DFT results

At the r2SCAN meta-GGA level, cinnabar (HgS) (remark: doubtful: two programs disagree under PBEsol) shows a lattice parameter a of 4.272 Å and a mean bond length between the S site and its 4 nearest neighbours of 2.816 Å. In experiments on it, a = 4.16, c = 9.54 Å (cinnabar). At the HSE06 hybrid DFT level, monoclinic Al$_{6}$Zn$_{3}$ZrHf$_{2}$ [C2/m, #12] shows a bulk modulus B$_{0}$ of 111 GPa. At the RS-DDH level, tetragonal Ca$_{2}$RbCsAs$_{2}$ [P4mm, #99] shows a calculated minimum direct band gap of 2.457 eV. According to HISS, D03 Fe$_{3}$Ge (remark: doubtful: the run may have ended in a false, metastable or unconverged electronic or spin state) has a volume of 12.7 Å3/atom. When Fe3Ge (P63/mmc) is measured, the volume is 12.21 Å³/atom (diffraction). According to DFT (PBEsol), tetragonal Cd$_{3}$Mg [I4/mmm, #139] (remark: doubtful) has an average Fermi velocity of 11.67 10⁵ m/s. According to rVV10, SiBiSe3 [P-31m] has a lowest zone-center optical phonon frequency (negative if imaginary) of 23.36 1/cm. According to r²SCAN+D3(BJ), Hf3S3Se2Te [P3m1] (+2.25% biaxial strain in the (0001) plane) has an E(ε) − E(0) of 10.90 meV/atom and an avg. in-plane stress (+ = tension) of 3.032 GPa. According to r2SCAN meta-GGA, Sr4Ti3O10 [I4/mmm] (-0.8% biaxial strain in the (110) plane) (remark: without LO-TO splitting) has a highest phonon wavenumber at q = 0 (without LO–TO splitting) of 760 1/cm.